Simulation summary

When tetragonal TaSiP in P4/nmm, tetragonal is calculated with DFT (LDA), the average DOS within approximately ±0.2 eV of the Fermi level is 0.245 states/eV per atom. We ran DFT (LDA) on cubic perovskite BiBaO3 (under 16 GPa pressure) and found that its average DOS within approximately ±0.2 eV of the Fermi level is 0.142 states/eV per atom. When orthorhombic Zn3AuSr4 in Pmm2, orthorhombic is calculated with DFT (r2SCAN), the average DOS within approximately ±0.2 eV of the Fermi level is 0.744 states/eV per atom. We ran DFT (LDA) on orthorhombic NiNb4 in Fmmm, orthorhombic and found that its average DOS within approximately ±0.2 eV of the Fermi level is 1.010 states/eV per atom. We ran DFT (r2SCAN) on cubic Pd7Hf in Fm-3m, cubic (under 6 GPa pressure) and found that its average DOS within approximately ±0.2 eV of the Fermi level is 0.783 states/eV per atom. We ran DFT (PBEsol) on orthorhombic FeTaB in Cmcm, orthorhombic (under 8 GPa pressure) and found that its average DOS within approximately ±0.2 eV of the Fermi level is 0.368 states/eV per atom, its spin polarisation near the Fermi level is -4.23 % and its maximum site-projected spin moment is 2.001 μ_B. We ran DFT (r2SCAN) on orthorhombic InMn5 in Cmmm, orthorhombic (remark: doubtful: it relaxed to a cell whose proportions differ from the given one's by over 8%) and found that its average DOS within approximately ±0.2 eV of the Fermi level is 0.515 states/eV per atom, its spin polarisation near the Fermi level is -23.97 % and its maximum site-projected spin moment is 4.098 μ_B. We ran r2SCAN+rVV10 on tetragonal W2V5Ti in I4/mmm, tetragonal and found that its average DOS within approximately ±0.2 eV of the Fermi level is 1.443 states/eV per atom. When trigonal SnTa2S4Se2 in P3m1, trigonal is calculated with r2SCAN+rVV10, the average DOS within approximately ±0.2 eV of the Fermi level is 0.647 states/eV per atom. When Ta3Ni4 in I4/mmm is calculated with hybrid DFT (HSE06), the average DOS within approximately ±0.2 eV of the Fermi level is 0.356 states/eV per atom. When tetragonal Co2PtSc in P4/mmm, tetragonal is calculated with r2SCAN+SOC, the average DOS within approximately ±0.2 eV of the Fermi level is 0.478 states/eV per atom, the maximum site-projected spin moment is 1.660 μ_B and the maximum magnitude of the site-projected orbital moment is 0.056 μ_B. We ran DFT (r2SCAN) on cubic CoRhMnGe in F-43m, cubic (under uniaxial strain of +1% in the [111] direction) and found that its average DOS within approximately ±0.2 eV of the Fermi level is 0.270 states/eV per atom, its average Fermi velocity is 6.542 10⁵ m/s, its spin polarisation near the Fermi level is 70.89 %, its maximum site-projected spin moment is 3.616 μ_B, its μ_orb of the most magnetic element is 0.017 μ_B and its E_strain is 1.069 meV atom⁻¹. When orthorhombic AuCaBa2 in Pmmn, orthorhombic ((100) biaxial strain, ε∥ = -2.4%, ε⊥ = 0) is calculated with DFT (PBEsol), the average DOS within approximately ±0.2 eV of the Fermi level is 1.050 states/eV per atom, the E_strain is 6.251 meV atom⁻¹ and the mean in-plane stress σ∥ (positive = tensile) is -0.987 GPa. When Ba2Mn2Rh2As3P in C2 (at 4.5 GPa) is calculated with BEEF-vdW, the average DOS within approximately ±0.2 eV of the Fermi level is 0.550 states/eV per atom. When cubic InCuLi2 in F-43m, cubic (using the Li2AgIn cell parameters) is calculated with LAK, the average DOS within approximately ±0.2 eV of the Fermi level is 0.330 states/eV per atom and the average Fermi velocity is 10.16 10⁵ m/s. When tetragonal CuPt4Ni3 in P4/mmm, tetragonal is calculated with DFT (r2SCAN), the average DOS within approximately ±0.2 eV of the Fermi level is 0.865 states/eV per atom, the spin polarisation near the Fermi level is -58.19 %, the Hill-averaged shear modulus GH is 91.38 GPa, the E_Hill is 241.8 GPa, the elastic modulus C11 is 365.5 GPa and the elastic modulus C12 is 146.2 GPa. We ran DFT (PBEsol) on monoclinic Mo2S3 in P2_1/m, monoclinic (under uniaxial strain of +0.5% in the [010] direction) and found that its average DOS within approximately ±0.2 eV of the Fermi level is 0.433 states/eV per atom, its E_strain is 0.250 meV atom⁻¹ and its axial stress under uniaxial loading (tensile positive) is 1.110 GPa. We ran hybrid DFT (HSE06) on tetragonal Ir4La2GeSi3 in P-4m2, tetragonal (biaxial ε∥ = -3.6%, (001) plane) and found that its average DOS within approximately ±0.2 eV of the Fermi level is 0.440 states/eV per atom. When tetragonal Ni2B in I4/mcm, tetragonal is calculated with TPSS, the average DOS within approximately ±0.2 eV of the Fermi level is 0.604 states/eV per atom. When tetragonal Co8Ag in I4/mmm, tetragonal is calculated with DFT (PBEsol), the average DOS within approximately ±0.2 eV of the Fermi level is 0.980 states/eV per atom, the spin polarisation near the Fermi level is -67.90 %, the maximum site-projected spin moment is 1.634 μ_B and the μ_orb of the most magnetic element is 0.076 μ_B. We ran DFT (PBEsol) on V2NiAl2B2 in Cmmm and found that its average DOS within approximately ±0.2 eV of the Fermi level is 0.610 states/eV per atom. When ZrTe2 in R-3m is calculated with LDA+SOC, the average DOS within approximately ±0.2 eV of the Fermi level is 0.345 states/eV per atom and the average Fermi velocity is 4.524 10⁵ m/s. We ran DFT (PBEsol) on cubic CoMn2Ge in F-43m, cubic (remark: doubtful) and found that its average DOS within approximately ±0.2 eV of the Fermi level is 0.836 states/eV per atom, its average Fermi velocity is 1.232 10⁵ m/s, its spin polarisation near the Fermi level is 97.02 %, its Hill-averaged shear modulus GH is 89.96 GPa, its E_Hill is 237.4 GPa and its elastic modulus C11 is 277.9 GPa. When double perovskite SmNaCs2Cl6 is calculated with WC, the average DOS within approximately ±0.2 eV of the Fermi level is 1.064 states/eV per atom, the spin polarisation near the Fermi level is 100 % and the maximum site-projected spin moment is 5.139 μ_B. We ran hybrid DFT (HSE06) on tetragonal CuIr3Zr2Si4 in P-4m2, tetragonal (biaxial ε∥ = +2%, (001) plane) and found that its average DOS within approximately ±0.2 eV of the Fermi level is 0.375 states/eV per atom and its mean in-plane stress σ∥ (positive = tensile) is 2.941 GPa. When hexagonal Ni2Ge in P-62m, hexagonal (biaxial ε∥ = +2%, (0001) plane) is calculated with DFT (r2SCAN), the average DOS within approximately ±0.2 eV of the Fermi level is 0.418 states/eV per atom, the E_strain is 6.574 meV atom⁻¹ and the mean in-plane stress σ∥ (positive = tensile) is 4.138 GPa. In the lab, Co0.25Pd0.75 (alloy, Fm-3m) shows a magnetic anisotropy constant of 0.07 MJ/m³ (perpendicular film anisotropy Ku = MsHk/2, 50 nm sputtered film on MgO seed, nominal composition, approximate). In the lab, Pd3Co (alloy, Fm-3m) shows an ordered moment of 2 μB (for Co, neutron diffuse scattering). When tetragonal Pd3Co in I4/mmm, tetragonal is calculated with DFT (PBEsol), the average DOS within approximately ±0.2 eV of the Fermi level is 1.131 states/eV per atom, the average Fermi velocity is 2.946 10⁵ m/s, the spin polarisation near the Fermi level is -60.88 %, the maximum site-projected spin moment is 2.053 μ_B, the MAE per atom (> 0 for easy axis) is 0.050 meV atom⁻¹ and the K_MCA (> 0 for an easy axis) is 0.589 MJ/m³. When Co2Pt7 in P-31m is calculated with DFT (r2SCAN), the average DOS within approximately ±0.2 eV of the Fermi level is 0.804 states/eV per atom, the spin polarisation near the Fermi level is -20.12 %, the Hill-averaged shear modulus GH is 92.41 GPa, the E_Hill is 246.2 GPa, the elastic modulus C11 is 397.9 GPa and the elastic modulus C12 is 180.1 GPa. When trigonal Hf2TaS2Se4 in P3m1, trigonal is calculated with DFT (LDA), the average DOS within approximately ±0.2 eV of the Fermi level is 0.324 states/eV per atom. We ran TM on hexagonal Hg3Ta in P-6m2, hexagonal (using the TaAu3 cell parameters) and found that its average DOS within approximately ±0.2 eV of the Fermi level is 0.487 states/eV per atom and its average Fermi velocity is 5.295 10⁵ m/s. When hexagonal Sn2Ga3PdCd3 in P-62m, hexagonal is calculated with DFT (PBEsol) (remark: doubtful), the average DOS within approximately ±0.2 eV of the Fermi level is 0.382 states/eV per atom. We ran WC on Mn2Al in I4/mmm (+0.5% biaxial strain in the (110) plane) and found that its average DOS within approximately ±0.2 eV of the Fermi level is 0.949 states/eV per atom and its average Fermi velocity is 2.102 10⁵ m/s.